DFT results

vdW-DF2 predicts that Cu2Ni3Sn2 (C2/m) has an atomic volume of 18.1 Å^3/atom.
SevenNet-l3i5 (machine-learned potential) predicts that InNaO (Pmmm) (under an applied pressure of 2.5 GPa) has an atomic volume of 15.6 Å^3/atom.
DFT (r2SCAN) gives Cd3ZnS4 (C2/m) an atomic volume of 19.3 Å^3/atom.
DFT (r2SCAN) predicts that Pt4In (Imma) has an atomic volume of 16.3 Å^3/atom.
Measurements on unstrained EuCuSF (P4/nmm) find a volume of 16.85 Å³/atom (diffraction). DFT (r2SCAN) gives EuCuSF (P4/nmm) (-1% [001] uniaxial strain) an atomic volume of 16.2 Å^3/atom.
hybrid DFT (HSE06) predicts that La3RuSn (Pm-3m) has an atomic volume of 32.0 Å^3/atom.
DFT (r2SCAN) predicts that CdPb4Te5 (I4/mmm) has an atomic volume of 33.7 Å^3/atom.
DFT (PBEsol) gives antiperovskite Sr3SnO (under biaxial strain of -1% in the (001) plane) an atomic volume of 26.2 Å^3/atom.
optB86b-vdW predicts that FeNiAl2 (P4/mmm) has an atomic volume of 11.7 Å^3/atom.
BLYP gives Mo2CrTiN4 (P-3m1) an atomic volume of 10.0 Å^3/atom.
Measurements on Cu2ZnSiS4 (Pmn21) find a volume of 18.26 Å³/atom (296 K, diffraction). DFT (PBEsol) predicts that stannite CZSiS has an atomic volume of 17.7 Å^3/atom.
rigid-ion Morse (force field) gives Li2ZnTi3O8 (P213) (under biaxial strain of -1.6% in the (001) plane) an atomic volume of 10.4 Å^3/atom.
SevenNet-0 (machine-learned potential) gives Ni9ZnSn2 (P4/mmm) an atomic volume of 12.4 Å^3/atom.
PET-OMat-S (machine-learned potential) gives Cs2Rh2NiS4 (Cmme) an atomic volume of 26.1 Å^3/atom.
MACE-MPA-0 (machine-learned potential) predicts that MgIrAgIn (P-43m) has an atomic volume of 17.4 Å^3/atom.
DFT (r2SCAN) gives Nb3Mo13 (Amm2) (under biaxial strain of -1.6% in the (001) plane) an atomic volume of 15.8 Å^3/atom.
DFT (PBEsol) gives YHfPt6 (P4/mmm) an atomic volume of 16.3 Å^3/atom.
DFT (PBEsol) gives VTl2F4 (I4/mmm) (under biaxial strain of -3% in the (110) plane) an atomic volume of 16.2 Å^3/atom.
DFT (r2SCAN) gives AgGeBi2Te4 (P2/m) (under an applied pressure of 2 GPa) an atomic volume of 28.7 Å^3/atom.
DFT (r2SCAN) predicts that ScAg2O4 (I41/a) has an atomic volume of 11.6 Å^3/atom.
DFT (PBEsol) gives Al4N3P (Amm2) an atomic volume of 12.6 Å^3/atom.
DFT (PBEsol) gives CsOsBr6 (R-3m) (at 1 GPa) an atomic volume of 32.8 Å^3/atom.
Measurements on unstrained Ag2GeS3 (Cmc21) find a volume of 22.06 Å³/atom (diffraction). DFT (r2SCAN) predicts that Ag2GeS3 (Cmc21) (+1.6% biaxial strain in the (100) plane) has an atomic volume of 22.5 Å^3/atom.
SevenNet-0 (machine-learned potential) gives BeHg3Te4 (P-4m2) an atomic volume of 32.6 Å^3/atom.
DFT (PBEsol) predicts that InAl2B2As5 (P1) (ordered P1 structure with 63% unlike-atom pairs) has an atomic volume of 19.6 Å^3/atom.
rev-vdW-DF2 predicts that GeBi4STe6 (P-3m1) has an atomic volume of 32.3 Å^3/atom.
DFT (r2SCAN) gives KIn3Sb2Te2 (P-4m2) an atomic volume of 39.7 Å^3/atom.
Stillinger-Weber (force field) gives Cd3ZnTe2Se2 (Fmm2) (ordered P1 structure with 67% unlike-atom pairs) an atomic volume of 29.3 Å^3/atom.
Measurements on C (R-3m) find a volume of 8.74 Å³/atom (diffraction). DFT (LDA) predicts that 3R graphite (carbon) has an atomic volume of 8.6 Å^3/atom.
DFT (LDA) gives AsSbSeTe2 (C2) (under an applied pressure of 4 GPa) an atomic volume of 25.2 Å^3/atom.
DFT (r2SCAN) predicts that Sc2AsSb (P4/mmm) has an atomic volume of 23.1 Å^3/atom.
When unstrained BaAlGeH (P3m1) is measured, the volume is 21.32 Å³/atom (300 K, diffraction). DFT (PBEsol) predicts that BaAlGeH (P3m1) (+1% uniaxial strain along [0001]) has an atomic volume of 20.8 Å^3/atom.